[GFN1-xTB (tight binding)] tetragonal Ga4PAs2Sb (#121): G_VRH = 29.65 GPa, VRH Young's modulus = 76.28 GPa, elastic stiffness constant C11 = 86.92 GPa, elastic stiffness constant C12 = 45.36 GPa, elastic stiffness constant C13 = 46.18 GPa, elastic stiffness constant C33 = 86.37 GPa
[DFT-HSE06] rhombohedral Ca3Al2Te6 (#146): calculated band gap = 1.46 eV
[DFT-r2SCAN] zinc-blende InP (#216), under +5.4% shear between [001] and [110] (remark: without LO-TO splitting): highest Γ-point phonon frequency = 301 1/cm; vs experiment: unstrained InP (zinc blende, F-43m): highest zone-centre phonon = 305 cm⁻¹ (single crystal, 300 K, Raman scattering)
[PET-OMat-S (machine-learned potential)] orthorhombic Ti6Mn3TlSn2 (#65) (remark: without LO-TO splitting): highest Γ-point phonon frequency = 288 1/cm
[DFT-r2SCAN] SrSnS2 (P4/mmm), on the lattice of CaSnS2: average nearest-neighbor distance ⟨dNN⟩ = 2.877 angstrom, average of the 6 shortest interatomic distances from the Sr site = 2.879 angstrom
[DFT (LDA)] cubic NiPt (#221), at the lattice parameters of NiAl: calculated band gap = 0.00 eV; vs experiment: unstrained Pt0.5Ni0.5 (alloy, disordered fcc, Fm-3m): band gap = 0 eV (a metal, no gap)
[DFT-r2SCAN] Y2CoRu3P4 (C222), +1% biaxial strain in the (001) plane: lattice constant a = 5.656 angstrom, cell parameter along the b axis = 9.705 angstrom, c = 5.572 angstrom, density ρ = 7.209 g/cm³, average nearest-neighbor distance ⟨dNN⟩ = 2.452 angstrom, shortest Co–neighbor distance in the first coordination shell = 2.297 angstrom
[PET-OMat-S (machine-learned potential)] hexagonal Na2Zn2GeSn (#187): bulk elastic modulus = 36 GPa
[WC] InAl3As4 (I-42m) (remark: doubtful: it includes the strain energy of another functional's geometry): ΔEf = -0.39 eV per atom
[DFT-r2SCAN] tetragonal Y2TaNbSi2 (#115): lattice constant a = 4.010 angstrom, c = 7.740 angstrom, density ρ = 6.775 g/cm³, average nearest-neighbor distance ⟨dNN⟩ = 2.806 angstrom
[DFT-PBEsol] Nb2PdPt5 (C222): bulk elastic modulus = 274 GPa
[evGW0@r2SCAN] monoclinic Ca4Cd2SbAsBi2 (#8): calculated band gap = 0.93 eV
[DFT (LDA)] super-Cmcm InSb, +1.2% uniaxial strain parallel to [100]: DOS within ~0.4 eV of EF = 0.389 states/eV per atom
[DFT-PBEsol] cubic Cs2FeCdC6N6 (#225), at p = 4 GPa: cell volume per atom = 17.8 Å³/atom
[HSE12s] YNb2Ge2 (I4/mmm) (remark: without LO-TO splitting): highest Γ-point phonon frequency = 284 1/cm
[DFT-HSE06] monoclinic MgSiO3 (#12), +0.8% (001) biaxial strain: calculated band gap = 6.46 eV; vs experiment: unstrained MgSiO3 (enstatite, Pbca): band gap = 8.8 eV (300 K, normal-incidence specular reflectance)
[DFT-HSE06] orthorhombic Ca2Sn4SeS5 (#65) (remark: doubtful: the cell and its end members may not have kept one structure): excess enthalpy over a mechanical mixture of I4/mmm CaSn2S3 and I4/mmm CaSn2Se3 = 13.34 meV/atom
[MS-B86bl] tetragonal MnFe7N2 (#139): cell volume per atom = 11.0 Å³/atom
[vdW-DF-cx] cubic Co4Ti3Al (#229), at the lattice parameters of Co4Ti3Fe: DOS within ~0.2 eV of EF = 0.928 states/eV per atom, spin polarization P close to the Fermi level = 21.02 %, largest single-site spin moment (m_max) = 0.461 Bohr magnetons
[DFT-HSE06] tetragonal Zr2N (#141), (001) in-plane biaxial strain of +4.5%, no out-of-plane cell relaxation: DOS within ~0.2 eV of EF = 0.362 states/eV per atom, total energy per atom referenced to zero strain = 81.18 meV/atom, average in-plane stress (tensile positive) = 15.77 GPa
[DFT-PBEsol] rhombohedral ordered Hg0.2Zn0.8Te (#160), +3% uniaxial strain parallel to [1-100]: lowest zone-center optical phonon frequency (negative if imaginary) = 20.53 1/cm
[PBEsol+D3(BJ)] Cs2CdO2 (I4/mmm): calculated min. direct gap = 1.777 eV
[BEEF-vdW] tetragonal Ba3In2O6 (#139), +1% (110) biaxial strain: total energy per atom referenced to zero strain = 1.745 meV/atom, average in-plane stress (tensile positive) = 1.698 GPa
[DFT-PBEsol] MgSeO4 (I-4), -1.5% biaxial strain in the (001) plane: static εr = 3.8
[optB88-vdW] cubic Ba2AlNbO6 (#225), -1.2% uniaxial strain parallel to [111]: calculated min. direct gap = 2.933 eV
[DFT-HSE06] MnPtNi2 (I-4m2): magnetic moment per atom = 1.57 μ_B/atom
[DFT-r2SCAN] In4GaAsSb4 (Imm2), +1.2% biaxial strain in the (001) plane: cell volume per atom = 32.9 Å³/atom
[DFT-r2SCAN] TiPtPd2 (Cmcm): electrical resistivity at 300 K = 26.5 micro-ohm cm
[DFT-HSE06] rhombohedral NiAg2In4 (#166): cell volume per atom = 22.0 Å³/atom
[RPA@r2SCAN] rhombohedral HfWTi2C4 (#160): ΔEf = -0.72 eV per atom
[DFT-r2SCAN] Au2Ga2P2SbAs (P2): density ρ = 7.190 g/cm³, average nearest-neighbor distance ⟨dNN⟩ = 2.399 angstrom, lattice constant a = 5.491 angstrom, cell parameter along the b axis = 6.019 angstrom, c = 5.537 angstrom, lattice angle β of the conventional cell = 91.48 deg
[DFT-PBEsol] hexagonal BaCaBO3F (#174): cell volume per atom = 14.6 Å³/atom